cubic LaH3: theory against experiment

### Lattice constant a
| source | value | notes |
|---|---|---|
| GGA-PBE | 5.563 Å | calculated |
| r²SCAN | 5.564 Å | calculated |
| GGA-PBEsol | 5.501 Å | calculated |
| experiment | 5.604 Å | face-centred cubic |
| experiment | 5.6 Å | BiF3 type (D03) |

### Debye temperature
| source | value | notes |
|---|---|---|
| r²SCAN | 372 K | calculated |
| experiment | 241.5 K | cubic, calorimetric |
| experiment | 381 K | calorimetric, low-temperature heat capacity |

### Band gap
| source | value | notes |
|---|---|---|
| mBJ | 0.66 eV | calculated |
| PBEsol+SOC | 0.00 eV | calculated |
| r²SCAN | 0.15 eV | calculated |
| PBE+D3(BJ) | 0.00 eV | calculated |
| r2SCAN+rVV10 | 0.10 eV | calculated |
| revPBE | 0.00 eV | calculated |
| GGA-PBE | 0.00 eV | calculated |
| GW (G0W0@r2SCAN) | 0.70 eV | calculated |
| PBE+D3 | 0.00 eV | calculated |
| HSE | 0.26 eV | calculated |
| GGA-PBEsol | 0.00 eV | calculated |
| LDA | 0.00 eV | calculated |
| LDA (VWN) | 0.00 eV | calculated |
| GW (G0W0@HSE06) | 0.82 eV | calculated |
| experiment | 1.87 eV | optical gap |